Computed values

According to rev-vdW-DF2, demicheleite-(I) (bismuth thioiodide) has a calculated density of 6.61 g cm⁻³. When BiSI (Pnma) is measured, the density is 6.75 g/cm³ (paraelectric phase I, X-ray density).

At the r2SCAN+rVV10 level, PbICl (lead chloroiodide) (No. 12) shows a ΔH_f of -1.07 eV per atom.

At the HSE level, Th2O2NF (No. 115) shows a ΔH_f of -3.47 eV per atom.

At the HSE level, Sb(SeO3)F (No. 11) shows a calculated VBM–CBM gap of 4.82 eV.

According to r²SCAN, Li2AuGa (No. 216) has a cell volume per atom of 14.7 A^3/atom. As measured, Li2AuGa (F-43m) has a volume of 14.81 Å³/atom (diffraction).

At the r²SCAN level, Pd2ZnSb (Fm-3m) shows a cell volume per atom of 16.4 A^3/atom.

According to r²SCAN, CaHf4N5 (No. 166) has a calculated density of 11.31 g cm⁻³, a decomposition energy (negative if stable) of 12 meV atom⁻¹, a cohesive energy of 7.01 eV per atom and a density of states at the Fermi level of 0.22 per eV per atom.

According to r2SCAN, for the best-conducting or the mean polarisation, Hf2ZrN (No. 65) has an E_pl of the lowest plasmon mode (best-conducting or average polarization) of 17.82 eV.